We ran MACE-MPA-0 (machine-learned potential) on trigonal Ni2AgInSb (P3m1, no. 156) and found that its V/N is 17.5 Å³/atom. When monoclinic KInP2S7 (C2, no. 5) is calculated with PBEsol, the V/N is 24.8 Å³/atom. As measured, it has a volume of 24.74 Å³/atom (diffraction). We ran PET-OMAD-S (machine-learned potential) on Ti2Nb2CN3 (Pmmm) (-1% biaxial strain in the (100) plane) and found that its V/N is 10.0 Å³/atom. When hexagonal VP2 (P6/mmm, no. 191) is calculated with MACE-MPA-0 (machine-learned potential), the V/N is 13.4 Å³/atom. When TiSeS (P3m1) is calculated with r2SCAN+D3(BJ), the V/N is 20.8 Å³/atom. When tetragonal BaSrIrO4 (I4mm, no. 107) (+1.2% biaxial strain in the (001) plane) is calculated with MACE-MPA-0 (machine-learned potential), the V/N is 15.3 Å³/atom. We ran rev-vdW-DF2 on monoclinic Ge4SSe2Te (Pm, no. 6) and found that its V/N is 24.3 Å³/atom. When monoclinic YPbCo3O7 (Cm, no. 8) is calculated with PBE+U, the V/N is 14.0 Å³/atom. When trigonal AgGaO2 (P3m1, no. 156) is calculated with r2SCAN, the V/N is 13.3 Å³/atom. In the lab, AgGaO2 (Pna21) shows a volume of 13.59 Å³/atom (293 K, diffraction). When FeB-type HfSi (Pnma) (-1% biaxial strain in the (001) plane) is calculated with PET-MAD-S 1.6 (machine-learned potential), the V/N is 16.7 Å³/atom. When unstrained HfSi (Pnma) is measured, the volume is 16.97 Å³/atom (diffraction). When trigonal ordered Zr0.5Ti0.5 (P-3m1, no. 164) is calculated with EAM (force field), the V/N is 20.6 Å³/atom. We ran PBE on tetragonal NiGa2Se4 (I-42m, no. 121) (-0.5% biaxial strain in the (001) plane) and found that its V/N is 24.2 Å³/atom. When CaSnTi2O6 (P4/mmm) is calculated with PBE, the V/N is 12.0 Å³/atom. We ran PBE+D3(BJ) on trigonal ordered WSe1.5Te0.5 (P-3m1, no. 164) (P-3m1 order with 20% unlike pairs) and found that its V/N is 20.9 Å³/atom. We ran LDA on MoNi (R-3m) and found that its V/N is 12.7 Å³/atom. When monoclinic Ti2NiCu (P21/m, no. 11) (+1.5% uniaxial strain along [001]) is calculated with MACE-MPA-0 (machine-learned potential), the V/N is 14.1 Å³/atom. We ran r2SCAN on trigonal HfNb2CN2 (P3m1, no. 156) and found that its V/N is 11.2 Å³/atom. When tetragonal ordered Zn0.5Cd0.5O (P4/mmm, no. 123) is calculated with rev-vdW-DF2+U, the V/N is 11.6 Å³/atom. We ran PBE on rhombohedral LiTaS3 (R3c, no. 161) and found that its V/N is 19.4 Å³/atom. We ran PBEsol on trigonal GeMoCSn (P3m1, no. 156) and found that its V/N is 18.0 Å³/atom. When trigonal SnPtSe4 (P-3m1, no. 164) (+0.75% biaxial strain in the (0001) plane) is calculated with rVV10, the V/N is 24.3 Å³/atom. We ran optB88-vdW on monoclinic NbWMoS6 (Cm, no. 8) (-1% biaxial strain in the (100) plane) and found that its V/N is 18.6 Å³/atom. When AlBNSb (P3m1) is calculated with LDA, the V/N is 14.1 Å³/atom. When trigonal AgPd2AuGe2 (P3m1, no. 156) is calculated with PBEsol, the V/N is 16.0 Å³/atom. When hcp Hf is calculated with vdW-DF2, the V/N is 23.2 Å³/atom. Experiment gives Hf (P63/mmc) a volume of 22.38 Å³/atom (diffraction). We ran PBEsol on wurtzite Si0.5Ge0.5 and found that its V/N is 21.2 Å³/atom. We ran PBE on hexagonal ScCo4Si (P-6m2, no. 187) (-1.2% biaxial strain in the (0001) plane) and found that its V/N is 12.9 Å³/atom. When cubic K2SiF6 is calculated with r2SCAN, the V/N is 14.4 Å³/atom. As measured, K2SiF6 (Fm-3m) has a volume of 14.95 Å³/atom (298 K, diffraction). We ran RPBE on AgSbSe2 (P4/mmm) (+1.5% uniaxial strain along [110]) and found that its V/N is 25.0 Å³/atom. When cubic Ta4Ni2C (Fd-3m, no. 227) is calculated with PBE, the V/N is 14.2 Å³/atom. When Si3C2Ge (P3m1) is calculated with PBE, the V/N is 13.3 Å³/atom. We ran CHGNet 0.3.0+D3(BJ) (machine-learned potential) on rhombohedral LaBiAl2O6 (R32, no. 155) (-4.5% biaxial strain in the (0001) plane) and found that its V/N is 10.3 Å³/atom.